| compound | space group | case | theory | remark | result | measured |
|---|---|---|---|---|---|---|
| Y$_2$La$_4$O$_9$ | R3 | - | HSE06 hybrid DFT | - | calculated lowest direct bandgap 5.616 eV | - |
| LiCoMo2O8 | C2/c | - | r2SCAN meta-GGA | - | maximum local spin moment 3.010 μ_B | - |
| CdZnW2O8 | P2 | - | CHGNet 0.3.0 (machine-learned potential) | without LO-TO splitting | top zone-centre optical mode 827 cm^-1 | - |
| ordered Hg$_{0.2}$Zn$_{0.8}$S | R3m | -0.5% strain applied along the [1$\bar{1}$00] axis | Stillinger-Weber (force field) | - | volume per atom 21 Å³/atom | - |
| tetragonal TiPbO$_3$ | P4mm | - | GW (G₀W₀@LDA) | - | calculated lowest direct bandgap 4.362 eV | - |
| In2GaAlSb4 | R3m | - | r²SCANh | - | calculated energy gap 0.3 eV | - |
| Ru$_2$PbSrO$_6$ | I$\bar{4}$2m | - | DFT (PBEsol) | doubtful: it includes the strain energy of another functional's geometry | ΔE$_f$ -1.4 eV atom⁻¹ | - |
| GdNa$_3$Br$_6$ | R3 | -0.75% strain applied along the [0001] axis | DFT (PBE) | - | cell parameter a 7.480 Å; length of lattice vector c 20.05 Å; density ρ 3.619 g/cm^3; average nearest-neighbor distance 2.884 Å; shortest bond length from Br to its first coordination sphere 2.840 Å; longest Br bond length in the first coordination shell 3.107 Å | - |
| Ta$_6$CN$_2$ | P312 | +1.6% (10$\bar{1}$0) biaxial strain, out-of-plane dimension fixed | r2SCAN meta-GGA | - | N(E) within ~0.2 eV of E$_F$ 0.296 states/eV per atom; strain energy per atom 14.41 meV/atom; average in-plane normal stress (+ tensile, − compressive) 10.40 GPa | - |
| Sn$_3$Ti$_2$O$_{10}$ | Cmm2 | - | rigid-ion Morse (force field) | - | volume per atom 11 Å³/atom | - |
| Cu$_7$InO$_4$ | P2/m | +3% (100) biaxial strain, out-of-plane dimension fixed | DFT (PBE) | - | average nearest-neighbor distance 1.952 Å; shortest bond length from Cu to its first coordination sphere 1.875 Å; longest Cu bond length in the first coordination shell 1.935 Å | - |
| ordered W$_{0.25}$Mo$_{0.75}$N | Fmm2 | - | DFT (PBE) | doubtful: it includes the strain energy of another functional's geometry | ΔE$_f$ -0.5 eV atom⁻¹ | - |
| Pb2ZrSnO6 | R3m | - | DFT (PBEsol) | - | m$_h$* (harmonic average over directions) 0.870 m_0; energy per atom referenced to the P4mm structure -15.99 meV/atom | - |
| Ga$_6$SbBi$_5$ | Cm | -1.5% strain applied along the [010] axis | PET-MAD-S 1.6 (machine-learned potential) | - | volume per atom 31 Å³/atom | - |
| RhTi | Pm$\bar{3}$m | in the unit cell of FeRh | DFT (PBE) | - | N(E) within ~0.2 eV of E$_F$ 1.310 states/eV per atom; average electron speed at the Fermi level 3.631 10⁵ m/s | - |
| 27R-SiC | - | +2% strain applied along the [1$\bar{1}$00] axis | DFT (PBEsol) | - | m$_h$* (harmonic average over directions) 0.573 m_0; strain energy per atom 5.866 meV/atom; uniaxial stress (tension positive) 9.102 GPa | unstrained SiC (alpha, wurtzite, P63mc): hole mass 1 m_e (300 K) |
| ordered Hf$_{0.25}$Zr$_{0.75}$O$_2$ | Pm | - | DFT (PBE) | doubtful: it includes the strain energy of another functional's geometry | ΔE$_f$ -3.4 eV atom⁻¹ | - |
| HgPt$_3$ | Pm$\bar{3}$m | biaxially strained by +0.8% in the (111) plane | SCAN | - | N(E) within ~0.2 eV of E$_F$ 0.958 states/eV per atom; average electron speed at the Fermi level 4.030 10⁵ m/s; strain energy per atom 0.546 meV/atom; average in-plane normal stress (+ tensile, − compressive) 0.971 GPa | - |
| CuIr$_3$WTa | R3m | - | DFT-LDA | - | density ρ 19.06 g/cm^3; average nearest-neighbor distance 2.539 Å; cell parameter a 5.146 Å; length of lattice vector c 11.45 Å; avg. NN distance at the Ir site (6 neighbors) 2.522 Å | - |
| YLa$_3$O$_6$ | Cm | - | DFT (PBEsol) | - | volume per atom 15 Å³/atom | - |
| Nb$_3$AsP$_2$ | Cm | ordered Cm structure with 42% unlike-atom pairs | PET-MAD-S 1.6 (machine-learned potential) | - | E − E(Cm order, 25% unlike pairs) 4.464 meV/atom | - |
| ordered Sr$_{0.5}$Ca$_{0.5}$O | P$\bar{6}$m2 | - | DFT (PBEsol) | - | density ρ 4.394 g/cm^3; average nearest-neighbor distance 2.454 Å; cell parameter a 3.412 Å; length of lattice vector c 5.984 Å; avg. NN distance at the Sr site (6 neighbors) 2.515 Å | - |
| Tl2PbSnI6 | P4/mmm | - | PET-MAD-S 1.6 (machine-learned potential) | - | minimum optical phonon frequency ω$_{min}$ at the Γ point (imaginary modes negative) -38.62 cm^-1 | - |
| Au2ZnSnTe4 | I-42m | - | RPBE | - | calculated energy gap 0.0 eV | - |
| ordered IrPtGe$_{0.5}$Si$_{1.5}$ | Pm | biaxially strained by +1% in the (001) plane | r2SCAN meta-GGA | - | cell parameter a 5.550 Å; cell parameter along the b axis 3.610 Å; length of lattice vector c 6.061 Å; density ρ 12.74 g/cm^3; average nearest-neighbor distance 2.414 Å; shortest bond length from Ir to its first coordination sphere 2.392 Å | - |
| ZnCl$_2$ | Pna2$_1$ | -2.4% strain applied along the [010] axis | PET-OMAD-S (machine-learned potential) | - | volume per atom 25 Å³/atom | unstrained ZnCl2 (P21/c): volume 25.10 Å³/atom (diffraction) |
| LiBiCl4 | - | sheet, -1.5% biaxial strain in its plane | HSE06@PBE | - | calculated energy gap 3.9 eV | - |
| GaB$_3$P$_4$ | P$\bar{4}$3m | - | DFT (PBEsol) | doubtful: the gap is so narrow that the bands may be inverted | conduction-band effective mass 0.23 m_0 | - |
| Be$_3$Cd$_3$S$_5$Te | P3m1 | - | DFT (PBEsol) | - | density ρ 4.417 g/cm^3; average nearest-neighbor distance 2.274 Å; cell parameter a 3.791 Å; length of lattice vector c 19.70 Å; avg. NN distance at the Be site (4 neighbors) 2.222 Å | - |
| aktashite (Hg$_3$Cu$_6$As$_4$S$_{12}$) | - | +1% strain applied along the [0001] axis | DFT (PBE) | doubtful: the gap is so narrow that the bands may be inverted | conduction-band effective mass 0.08 m_0 | - |
| ReMo$_2$TaS$_8$ | Imm2 | - | PBE+D3(BJ) | - | m$_h$* (harmonic average over directions) 0.709 m_0 | - |
| GeBi$_2$Te$_4$ | I$\bar{4}$m2 | - | MACE-MPA-0 (machine-learned potential) | - | volume per atom 34 Å³/atom | GeBi2Te4 (R-3m): volume 29.61 Å³/atom (diffraction) |